{"formula": "α-Na3SbS4", "xc": "r2SCANh", "atomic volume [A^3/atom]": 23.3, "expt.": "volume 23.39 Å³/atom (diffraction)"}
{"formula": "BaMnCrO6", "sg": "Pmc21", "xc": "r2SCAN+U", "atomic volume [A^3/atom]": 14.8}
{"formula": "Zn2BeSe3", "sg": "Cmc21", "xc": "r2SCAN+rVV10", "ΔEf [eV/atom]": -0.85}
{"formula": "PtAu2O5", "sg": "Imma", "xc": "DFT (r2SCAN)", "ΔEf [eV/atom]": -0.22}
{"formula": "PtAs2O6", "sg": "P-31m", "xc": "DFT (r2SCAN)", "calculated bandgap energy [eV]": 0.93}
{"formula": "Hf2NbFe", "sg": "Cmcm", "xc": "DFT (r2SCAN)", "remark": "the magnetic order is undecided", "maximum on-site magnetic moment [Bohr magnetons]": 1.13, "saturation magnetisation μ_0M_s [T]": 0.00, "magnitude of the spin polarization at the Fermi level [%]": 0.00, "energy of the lowest non-ferromagnetic order relative to the ferromagnetic state [meV per magnetic atom]": -3}
{"formula": "ErRu3O9", "sg": "P-3m1", "xc": "DFT (r2SCAN)", "atomic volume [A^3/atom]": 12.6}
{"formula": "CdSbAs", "sg": "I212121", "case": "(100) surface", "xc": "r2SCAN+rVV10", "E_surf [J/m2]": 0.64}
{"formula": "SrLaCuMnO6", "sg": "R3", "xc": "r2SCAN+U", "modulus of rigidity (G) [GPa]": 68, "E [GPa]": 181}
{"formula": "LaW4O12", "sg": "Im-3m", "xc": "DFT (r2SCAN)", "ΔEf [eV/atom]": -2.55}
{"formula": "Li4NbO5", "sg": "P-1", "xc": "DFT (r2SCAN)", "atomic volume [A^3/atom]": 9.3}
{"formula": "CrMn4C3", "sg": "Cmcm", "xc": "DFT (r2SCAN)", "mass density [g/cm3]": 6.48, "formation energy with respect to competing phases [meV/atom]": 64, "cohesive energy per atom [eV/atom]": 4.90, "density of states at the Fermi energy [per eV per atom]": 0.35}